Calculated properties

Formula	Symmetry	System	experiment	Theory	Result
KCO3	P21/c	-	-	DFT (r2SCAN)	formation enthalpy -1.53 eV atom⁻¹
zirconium zinc hydride (Zr₂ZnH₂)	I4/mmm	-	-	DFT (r2SCAN)	average volume per atom 12.9 Å³ per atom
yttrium oxybromide	P4/nmm	-	-	DD-r²SCANH with spin-orbit coupling	minimum direct energy gap less the fundamental gap with the dielectric-dependent hybrid DD-r²SCANH 0.00 eV
Ba4N2HI	R-3m	-	-	hybrid DFT (HSE06)	computed minimum direct band gap 2.01 eV
Ca-Cu-Zn compound CaCuZn	Pnma	wavelength: 555, thickness: 10	-	DFT-PBEsol	smallest principal plasma frequency ħω_p 4.23 eV; intermediate principal plasma energy normalized to the largest 0.77; power reflection coefficient at 555 nm 73 %; plasmonic quality factor −ε1/ε2 at 555 nm 1.14; L* colour parameter 88; redness (a*) -5
Rb₅BrF₄	R3̄m	-	-	DFT (r2SCAN)	ε∞ (r2SCAN) 2.19
sodium lithium magnesium chloride (Na₃Li₄Mg₃Cl₁₃)	P6₃	-	-	DFT (r2SCAN)	optical permittivity ε_opt 2.36; frequency of the lowest-lying optic mode at the zone centre 41 cm⁻¹; highest zone-centre phonon wavenumber with the longitudinal-optical (LO) correction 458 cm⁻¹; average frequency of the IR-active modes 111 cm⁻¹
zavaritskite (bismuth oxide fluoride)	-	-	band gap 3.93 eV (powder, diffuse reflectance)	hybrid DFT (HSE06)	computed minimum direct band gap 4.53 eV